Q: What does PBE give for trigonal ordered Mg₀.₅Zn₀.₅O (P3m1)?
A: The εs is 7.9.

Q: What does PBE give for orthorhombic Sn₂SiGeO₈ (Immm) (remark: doubtful)?
A: The εs is 14.4.

Task: estimate the r²SCAN result for orthorhombic ZrO₂ (zirconium oxide) (Pbcn).
Answer: εs 27.0
As measured, ZrO2 (phase not stated) has a static permittivity of 25 (gate dielectric).

Q: What does PBEsol give for tetragonal ordered Hf₀.₅Zr₀.₅O₂ (P-4m2) (-3% [001] uniaxial strain)?
A: The εs is 42.0.
In the lab, Hf0.5Zr0.5O2 (alloy) shows a static permittivity of 61 (10 nm film, 1 kHz, zero bias, oxygen-deficient (0.1 s ozone dose), mixed orthorhombic/tetragonal, small-signal capacitance).

Q: What does PBEsol give for cubic NaH (sodium hydride) (Fm-3m)?
A: The εs is 9.6.

Task: estimate the LDA result for trigonal YIn₂N₃ (yttrium indium nitride) (P-3m1) (remark: doubtful).
Answer: εs 38.4

Q: What does PBEsol give for hexagonal YAlO₃ (yttrium aluminum oxide) (P6₃/mmc) (keeping the InAlO₃ lattice)?
A: The εs is 12.4.
In the lab, unstrained YAlO3 (Pnma) shows a static permittivity of 16 (298 K).

Task: estimate the PBEsol result for trigonal LaYO₃ (lanthanum yttrium oxide) (P3m1).
Answer: εs 21.7
In the lab, LaYO3 (Pnma) shows a static permittivity of 29 (film, La2O3 and Y2O3 combined 1:1).

Task: estimate the r²SCAN result for orthorhombic Ga₅AlP₆ (gallium aluminum phosphide) (C222) (biaxial ε∥ = +2.4%, (001) plane).
Answer: εs 11.4

Q: What does PBE give for α-CsCl (Pm-3m) (+1.5% biaxial strain in the (110) plane)?
A: The εs is 10.8.
Experiment gives unstrained CsCl (Pm-3m) a static permittivity of 7.2 (table mostly at 300 K).

Q: What does PBEsol give for trigonal MgIn₂HfO₆ (magnesium indium hafnium oxide) (P-3m1)?
A: The εs is 19.5.

Q: What does PBE give for zinc blende ScN?
A: The εs is 13.4.
Measurements on ScN (Fm-3m) find a static permittivity of 29.5 (film, spectroscopic ellipsometry).